{"compound": "tetragonal NiMgLi8", "space_group": "P4mm", "method": "r²SCAN", "bulk modulus B0 [GPa]": 18}
{"compound": "monoclinic GaAcLaN3", "space_group": "C2/c", "method": "r²SCAN+rVV10", "bulk modulus B0 [GPa]": 132}
{"compound": "Fe3Al2Si3", "space_group": "P-1", "experimental value": "bulk modulus = 152 GPa (polycrystal, 98% dense, ultrasonic sound velocities)", "method": "r²SCAN+rVV10", "bulk modulus B0 [GPa]": 190}
{"compound": "orthorhombic Bi2Sr2O7", "space_group": "Imma", "method": "GGA-PBEsol", "bulk modulus B0 [GPa]": 113}
{"compound": "tetragonal MgLi2F4", "space_group": "P4122", "method": "r²SCAN", "bulk modulus B0 [GPa]": 66}
{"compound": "tetragonal Th3SrSb2", "space_group": "P4/nmm", "method": "r²SCAN+rVV10", "bulk modulus B0 [GPa]": 65}
{"compound": "orthorhombic HfLu2CaSe6", "space_group": "Cmcm", "method": "r²SCAN", "bulk modulus B0 [GPa]": 40}
{"compound": "rhombohedral Nb6Ba7O21", "space_group": "R-3m", "method": "r²SCAN+rVV10", "bulk modulus B0 [GPa]": 142}
{"compound": "orthorhombic NbTaLi2O4", "space_group": "Pmma", "method": "r²SCAN+rVV10", "bulk modulus B0 [GPa]": 175}
{"compound": "tetragonal CoKO", "space_group": "I4/mmm", "method": "r²SCAN", "bulk modulus B0 [GPa]": 34}
{"compound": "triclinic Be8Zn2PoTe9", "space_group": "P1", "method": "r²SCAN+rVV10", "bulk modulus B0 [GPa]": 58}
{"compound": "hexagonal thorium disilicide", "space_group": "P6/mmm", "method": "r²SCAN+rVV10", "bulk modulus B0 [GPa]": 117}